compound  symmetry  system  theory  remark  result  experimental value
Au2PdSn3  P-3m1, #164  -  MACE-MPA-0 (machine-learned potential)  without LO-TO splitting  highest Γ-point phonon frequency 174 cm-1  -
MoTaW2  C2/m, #12  C2/m chemical order, 67% hetero-pairs  r2SCAN  -  ΔH_f -0.09 eV per atom  -
TiTa  Cmmm  -  PBEsol  -  calculated band gap 0.00 eV  -
lithium metatantalate  Cmcm, #63  under biaxial strain of -3% in the (100) plane, other dimensions fixed  PBE  -  calculated lowest direct bandgap 3.816 eV  unstrained LiTaO3 (R3c): smallest direct gap 4.9 eV (298 K)
AlBi2FeO6  C2/m, #12  -  WC  doubtful  net magnetic moment μ 0.25 μB per atom  -
SiGe  P3m1  +1.5% shear strain between [1-100] and [0001]  GFN1-xTB (tight binding)  doubtful  average electron effective mass 0.32 m0  -
AlAs2Ga2P  I-4m2, #119  (100) in-plane biaxial strain of -1.2%  r2SCAN+D3(BJ)  -  average electron effective mass 0.37 m0  -
PtGe  F-43m  -  MACE-MPA-0 (machine-learned potential)  -  total energy with respect to the Pnma structure 264.6 meV/atom  -
BrCl3Ni2  C2/m, #12  (001) in-plane biaxial strain of +3%  rev-vdW-DF2  -  volume per atom 21.3 Å3/atom  -
Fe3Co2Ni2  Cm  -  MACE-MPA-0 (machine-learned potential)  -  modulus of rigidity (Hill average) 61.20 GPa; Young's modulus (Voigt–Reuss–Hill average) 165.7 GPa  -
B2InSb3  Imm2, #44  -  PBE  -  density of states N(E) averaged over approximately E_F ± 0.2 eV 0.104 states/eV per atom  -
C2MoSi  P6_3mc, #186  under biaxial strain of +2% in the (0001) plane, other dimensions fixed  PW91  -  energy relative to the unstrained structure 14.10 meV/atom; average in-plane normal stress (+ tensile, − compressive) 9.337 GPa  -
Hf4N5Zr  R-3m, #166  (0001) in-plane biaxial strain of -1%  PBEsol  -  a-axis length 3.152 angstrom; unit-cell parameter c 39.37 angstrom; mass per unit volume 12.87 g cm⁻³; average nearest-neighbour interatomic distance 2.232 angstrom; d_min(N–first shell) 2.209 angstrom; distance from N to its farthest first-shell neighbor 2.285 angstrom  -
Ga6P5As  Cm  -  GFN1-xTB (tight binding)  without LO-TO splitting  highest Γ-point phonon frequency 333 cm-1  -
GeSi2N4  P21/m  +2.4% uniaxial strain along [001], other dimensions held  GFN1-xTB (tight binding)  -  average electron effective mass 0.89 m0  -
sodium monoxide  Pn-3m, #224  constrained to the Ag2O lattice  PBE  -  elastic tensor component C11 43.17 GPa; elastic tensor component C12 59.71 GPa; elastic tensor component C44 9.23 GPa  -
chalcopyrite cadmium silicon diarsenide  -  -  PET-OMat-S+D3(BJ) (machine-learned potential)  -  volume per atom 23.8 Å3/atom  -
Si2TaTi  Pm, #6  under 2.5 GPa pressure  PET-MAD-S 1.6 (machine-learned potential)  doubtful: the cells may differ in a second way, such as a distortion that only some of them made, so their differences needn't come from the stated change  volume per atom 14.8 Å3/atom  -
BaCuF3  Pm-3m, #221  -  SevenNet-0 (machine-learned potential)  without LO-TO splitting  highest Γ-point phonon frequency 378 cm-1  -
wurtzite CuCl  P63mc  -  PBE0  -  calculated lowest direct bandgap 2.501 eV  CuCl (F-43m): band gap 3.4 eV (4 K)
Rb3Na2Br5  I4/mmm  at 2 GPa  PBE  -  calculated lowest direct bandgap 4.052 eV  -
Fe3Ni5Zn2  P4/mmm, #123  -  PBE  -  ΔH_f -0.12 eV per atom  -
CoPt3Al6  P3m1  +0.8% biaxial strain in the (0001) plane  EAM (force field)  -  volume per atom 16.1 Å3/atom  -
AuLi2Sb  F-43m, #216  -  PBE+D3(BJ)  -  lowest zone-center optical phonon frequency (negative if imaginary) 101.2 cm-1  -
GePt2Si  Pmma, #51  -  BLYP  -  density of states N(E) averaged over approximately E_F ± 0.2 eV 0.182 states/eV per atom  -
Fe6Ge3LuSi3  P-6m2, #187  +1.6% axial strain in the [0001] direction  MS2  -  net magnetic moment μ 0.64 μB per atom  -
Al4FeHgSe8  F-43m, #216  -  MACE-MPA-0 (machine-learned potential)  -  modulus of rigidity (Hill average) 22.11 GPa; Young's modulus (Voigt–Reuss–Hill average) 59.52 GPa; elastic tensor component C11 78.59 GPa; elastic tensor component C12 57.17 GPa; elastic tensor component C44 35.77 GPa; ν_VRH 0.346  -
O4SiSn  P2, #3  +3% axial strain in the [100] direction  PBEsol  doubtful  directional harmonic mean hole mass ⟨1/m_h*⟩⁻¹ 5.431 m0  -
BiCu2In2  P3m1, #156  -  PBEsol  -  calculated band gap 0.00 eV  -
Ge2Bi2Se2Te3  Cm  -  PET-MAD-S 1.6 (machine-learned potential)  without LO-TO splitting  highest Γ-point phonon frequency 195 cm-1  -
GePbSi14  P-42m, #111  -  GFN1-xTB (tight binding)  -  elastic tensor component C44 48.29 GPa  -
BaMnFeO4  Cmc21  -  PBE+U  -  a-axis length 8.611 angstrom; cell length b 18.99 angstrom; unit-cell parameter c 5.540 angstrom  -